Calculated properties

crystal & symmetry & system & theory & volume per atom [Å^3/atom] & experimental value \\
\hline
tetragonal Cu$_{3}$NbTe$_{4}$ (copper niobium telluride) & I$\bar{4}$2m, #121 & - & DFT (PBEsol) & 26 & - \\
orthorhombic HgS (mercury sulfide) & Pnma, #62 & - & r2SCAN+D3(BJ) & 25 & HgS (F-43m): volume = 25.05 Å³/atom (diffraction) \\
rhombohedral AgCuCl$_{6}$ (silver copper chloride) & R$\bar{3}$, #148 & at 1.5 gigapascals & DFT (r2SCAN) & 21 & - \\
cubic La$_{3}$RuSn intermetallic & Pm$\bar{3}$m, #221 & - & SOGGA & 30 & - \\
AuInGeS4 & I-4 & - & hybrid DFT (HSE06) & 24 & - \\
monoclinic LaPt$_{4}$CuGa$_{2}$ intermetallic & C2/m, #12 & (001) biaxial strain, ε = +1.5% & DFT (r2SCAN) & 18 & - \\
Nb4InGaC2 & P-6m2 & -0.8% biaxial strain in the (0001) plane & DFT (PBEsol) & 15 & - \\
tetragonal Pt$_{5}$GaAs (platinum gallium arsenide) & P4/mmm, #123 & - & DFT (r2SCAN) & 16 & - \\
rhombohedral NaBrF$_{2}$ & R$\bar{3}$m, #166 & at 15 gigapascals & DFT (PBEsol) & 14 & - \\
triclinic Na$_{4}$In$_{4}$As$_{3}$P & P1, #1 & - & DFT (r2SCAN) & 27 & - \\
tetragonal CoSn$_{2}$ (cobalt distannide) & I4/mcm, #140 & - & SevenNet-l3i5 (machine-learned potential) & 19 & volume = 18.42 Å³/atom (diffraction) \\
tetragonal Ba$_{3}$Sr$_{5}$Ti$_{8}$O$_{24}$ (barium strontium titanium oxide) & P4/mmm, #123 & (110) biaxial strain, ε = +1.5% & rigid-ion Morse (force field) & 13 & - \\